Simulation summary

Ga2BaH2 in P-3m1, No. 164
functional: rev-vdW-DF2
V/N: 17.3 Å³ per atom
measured: volume = 17.40 Å³/atom (diffraction)

NbTa2C2Si in I4mm, No. 107
functional: GGA-PBEsol
D(E) averaged from about 0.2 eV below to about 0.2 eV above EF: 0.289 states/eV per atom
Drude plasma energy ħω_p averaged over directions: 2.797 eV
basal-plane Drude plasma energy ħω_p: 3.311 eV
c-axis Drude plasma frequency: 1.240 eV
direction-averaged ρλ: 25.60 10⁻¹⁶ Ω m²
resistivity–mean free path product in the basal plane: 19.47 10⁻¹⁶ Ω m²